According to r2SCAN+D3(BJ), C6H6N2O2 in Pna21 (at 2 GPa) has a lowest optical phonon at the zone centre (negative if imaginary) of 30.57 cm⁻¹.

According to r2SCAN+D3(BJ), TlGaSeTe in P-6m2 has a volume of 30.3 Å³/atom.

According to DFT-HSE06, Ba3CaAg4Se2Te2F4 in I4mm (+2.4% biaxial strain in the (001) plane, other dimensions held) has a mean distance to the nearest neighbour of 2.656 Å, a shortest distance from Ag to its first shell of neighbours of 2.796 Å and a longest distance from Ag to its first shell of neighbours of 3.250 Å.

According to DFT-r2SCAN, aluminum monotelluride in #12 has a hole mass (harmonic mean over directions) of 0.541 m_e.

At the PET-OMat-S (machine-learned potential) level, Cr9Ir in #12 shows a bulk modulus of 210 GPa.

According to DFT-r2SCAN, Ag5Li3 in #123 (under 12 GPa) has a density of 8.025 g/cm³, a mean distance to the nearest neighbour of 2.647 Å, a shortest distance from Li to its first shell of neighbours of 2.539 Å, a longest distance from Li to its first shell of neighbours of 2.873 Å and a change in volume of -17.56 %.

According to DFT-PBEsol, hexagonal strontium nickelate (under uniaxial strain of +3% in the [1-100] direction, other dimensions fixed) has a calculated smallest direct gap of 1.275 eV.

According to DFT (LDA), Co5Al4Si in #123 has a net magnetic moment of 0.00 μB/atom.

When SrZrO3 (Pnma) is measured, the volume is 13.79 Å³/atom (diffraction). At the rigid-ion Morse (force field) level, SZO in #63 shows a volume of 14.1 Å³/atom.

At the BEEF-vdW level, bismuth tantalate in #36 shows a hole mass (harmonic mean over directions) of 1.418 m_e.

According to B1WC, SnHgSe2 in I-42d has a calculated band gap of 1.00 eV.

According to DFT-PBEsol, FePd2PtNi4 in #47 has a formation energy of -0.03 eV/atom.

In experiments on Ni (Fm-3m), the shear modulus is 79.3 GPa (polycrystal), the Young's modulus is 206 GPa (293 K) and the C11 is 261.2 GPa (0 K). At the DFT-PBEsol level, fcc nickel shows a density of states within about 0.2 eV of the Fermi level of 1.655 states/eV per atom, a mean Fermi velocity of 2.867 10⁵ m/s, a spin polarisation near the Fermi level of -79.80 %, a shear modulus (Hill average) of 109.9 GPa, a Young's modulus (Hill average) of 284.6 GPa and an elastic constant C11 of 322.6 GPa.

At the QSGW level, SeO2 in P21 shows a calculated smallest direct gap of 6.061 eV.

According to PET-OMAD-S (machine-learned potential), ScAsS2 in #15 has a formation energy of -1.02 eV/atom.

According to PBEsol+DMFT, Cs2MnF2Cl4 in #139 has a largest lasting moment of a d shell in the paramagnet of 3.122 μB and a largest instantaneous moment of a d shell of 3.314 μB.